Calculated properties

rev-vdW-DF2 predicts that a 2D form of Sn2ZrHfS8 (space group Pm) (1 ML) has a calculated smallest valence-to-conduction band gap at the same k-point of 1.569 eV.

MACE-MPA-0 (machine-learned potential) predicts that In-site Hg (next to 1 As and 3 Sb) in GaAlIn2Sb3As (space group P1) (substitution level 1/8) has a ΔE_sub of 0.53 eV.

revTPSS gives a neutral Cu antisite on the Zr site in ZnCu2Zr3 (space group Fd-3m) (24-atom supercell) a near-Fermi-level density of states (DOS, window half-width ≈ 0.4 eV) of 0.966 states/eV per atom.

r2SCAN gives the (11-20) surface plane of ZnMgSSe (space group R3m) (6.0 Å thick) a calculated band-gap energy of 3.05 eV.

SCAN predicts that β-TiBr3 has a near-Fermi-level density of states (DOS, window half-width ≈ 0.4 eV) of 0.410 states/eV per atom, a spin polarisation near the Fermi level of 31.09 % and a maximum spin magnetic moment on a single atom of 0.103 Bohr magnetons.

MACE-MPA-0 (machine-learned potential) predicts that the (100) surface of In2AsSb (space group Pmn21) (9.1 Å film) has an E_surf of 0.40 J/m^2.

LDA predicts that the (110) surface plane of alpha-MoSi2 (11.4 Å thick) (remark: doubtful: it includes the strain energy of another functional's geometry) has an E_surf of 2.50 J/m^2.

PBEsol predicts that TiNbGe2 (space group Cmmm) has an a-axis lattice constant of 3.598 Å, a unit cell dimension b of 4.693 Å, a cell length c of 7.596 Å, a D_calc of 7.407 g/cc, an average distance from each atom to its closest neighbor of 2.598 Å and a shortest interatomic distance of 2.579 Å.

r2SCAN predicts that Fe-site Pb (site 2 of 2) in Fe2BiLaO6 (space group R3) (substitution level 1/6) has an a-axis lattice constant of 5.668 Å, a cell length c of 13.98 Å, an average nearest-neighbor distance at the 6-coordinate dopant site of 2.265 Å and a per-atom volume change ΔV/V_0 of 6.158 %.

PBEsol predicts that a neutral Mg antisite on the Al site in AlInMgO4 (space group R3m) (28-atom cell, μ_i = μ_i(pure element)) has a defect formation enthalpy ΔH_f of 3.08 eV.

In the lab, PtFe (P4/mmm) shows a volume of 13.70 Å³/atom (diffraction). PBEsol gives PtFe (space group R-3m) an atomic volume of 13.5 A^3/atom.

PBE predicts that TiZrGe2Si2 (space group C2) has a near-Fermi-level density of states (DOS, window half-width ≈ 0.4 eV) of 0.355 states/eV per atom.

SevenNet-l3i5 (machine-learned potential) predicts that a neutral Be-on-Ir antisite in LiBeIrCu (space group F-43m) (32-atom cell, from the pure elements) has a defect formation enthalpy ΔH_f of 1.06 eV.

As measured, CaRb2H4 (I4/mmm) has a volume of 21.57 Å³/atom (diffraction). PET-MAD-S 1.6 (machine-learned potential) gives CaRb2H4 (space group I4/mmm) an atomic volume of 21.2 A^3/atom.

PBE0 predicts that Au2SrSe4 (space group I41/a) has a calculated widest band gap in the vicinity of the Fermi level of 1.593 eV and a calculated HOMO-LUMO gap of 1.593 eV.

SevenNet-l3i5 (machine-learned potential) gives the (110) surface plane of zircon-type ZrSiO4 (9.4 Å thick) an E_surf of 1.14 J/m^2.

r2SCAN gives Sc2Y2Si3 (space group P-6m2) a compression modulus of 65 GPa.

LDA gives a 2D form of MoAsI (space group R3m) (1 ML) (remark: doubtful) an electron affinity of 5.47 eV.

RPBE+D3 predicts that a neutral Zn vacancy (site 2 of 2) in ZnTe (space group P63mc) (32-atom cell) (remark: doubtful) has a total spin magnetic moment of the cell of 0.202 Bohr magnetons and a maximum spin magnetic moment on a single atom of 0.025 Bohr magnetons.

PBE+D3 gives a 2D form of BiSbTe3 (space group R3m) (2 layers thick) (remark: doubtful) an ionisation energy of 4.92 eV.

PBE predicts that CuAu-ordered Ga2PAs has an a-axis lattice constant of 3.975 Å, a cell length c of 5.628 Å, a D_calc of 4.581 g/cc, an average distance from each atom to its closest neighbor of 2.421 Å and a mean bond length at the Ga site for 4-fold coordination of 2.436 Å.

LDA gives the (11-20) surface of SrPtAs (space group P63/mmc) (4.3 Å film) a near-Fermi-level density of states (DOS, window half-width ≈ 0.4 eV) of 0.603 states/eV per atom.

Measurements on the (001) surface of NaCl (Fm-3m) find a surface energy of 0.3 J/m² ((001) face, extrapolated to 0 K, cleavage or contact angle). CHGNet 0.3.0 (machine-learned potential) predicts that the (001) surface plane of NaCl (5.6 Å thick) has an E_surf of 0.11 J/m^2.

SevenNet-0 (machine-learned potential) predicts that SnGeO4 (space group C2) has a maximum zone-centre phonon frequency ω_max of the modelled cell of 883.5 cm^-1.

r²SCAN0 predicts that SnTiSr2O6 (space group P4mm) has a calculated band-gap energy of 5.96 eV.

As measured, SnSe (orthorhombic (GeS-type, Pnma)) has an electron affinity of 4.03 eV ((100) face, photoemission plus optical absorption). LDA predicts that a 2D form of α-SnSe (1 ML) has an electron affinity of 3.76 eV.

PBE gives the (110) surface plane of Li3As (space group Fm-3m) (19.5 Å thick) an ionisation energy of 3.92 eV.

WC predicts that a 2D form of Pt2STe (remark: doubtful) has a work function φ of 4.63 eV.

PBE gives the (010) surface of CoCuSi2 (space group Pmn21) (15.5 Å film) (remark: doubtful: it includes the strain energy of another functional's geometry) an E_surf of 1.76 J/m^2.

rev-vdW-DF2 gives Ge2C3Si3 (space group P3m1) (remark: doubtful: the cell and its end members may not have kept one structure) an energy of mixing ΔE_mix (reference states: Ge5Si3 and C5Si3, both in space group P3m1) of 92.89 meV/atom.

LDA gives the (100) surface of epsilon-Cu3Sn (space group Pmmn) (8.5 Å film) a near-Fermi-level density of states (DOS, window half-width ≈ 0.2 eV) of 0.320 states/eV per atom.

PBE gives the (101) surface plane of tetragonal InTe (5.5 Å thick) an electron affinity of 4.25 eV.